First-principles data

NiS$_{2}$ (nickel disulfide) (No. 164) by DFT-LDA (remark: doubtful: it relaxed to a cell whose proportions differ from the given one's by over 8%; without LO-TO splitting) -> highest zone-center phonon frequency 354 cm-1; vs expt.: NiS2 (Pa-3): highest zone-centre phonon 490 cm⁻¹ (Raman)
BiGeTe$_{3}$ (No. 148), under uniaxial strain of +4.5% in the [1$\bar{1}$00] direction, other dimensions fixed by r2SCAN+D3(BJ) (remark: without LO-TO splitting) -> highest zone-center phonon frequency 288 cm-1
BaLaS2F (P4/nmm), +1% biaxial strain in the (100) plane, other dimensions held by PET-OMat-S (machine-learned potential) (remark: without LO-TO splitting) -> highest zone-center phonon frequency 348 cm-1
NbPdRh$_{2}$ (No. 123) by PET-OMAD-S (machine-learned potential) (remark: without LO-TO splitting) -> highest zone-center phonon frequency 214 cm-1
CaCdHP (No. 166), constrained to the CaZnPH lattice by SevenNet-l3i5 (machine-learned potential) (remark: without LO-TO splitting) -> highest zone-center phonon frequency 1111 cm-1
Hg$_{3}$MgS$_{2}$Te$_{2}$ (No. 6) by PET-OMAD-S (machine-learned potential) (remark: without LO-TO splitting) -> highest zone-center phonon frequency 340 cm-1
Ga$_{3}$Pd$_{2}$ (No. 164), constrained to the Pd$_{2}$Al$_{3}$ lattice by HSE (remark: without LO-TO splitting) -> highest zone-center phonon frequency 228 cm-1
SrCa₂LaNi (P4/mmm) by vdW-DF-cx (remark: without LO-TO splitting) -> highest zone-center phonon frequency 200 cm-1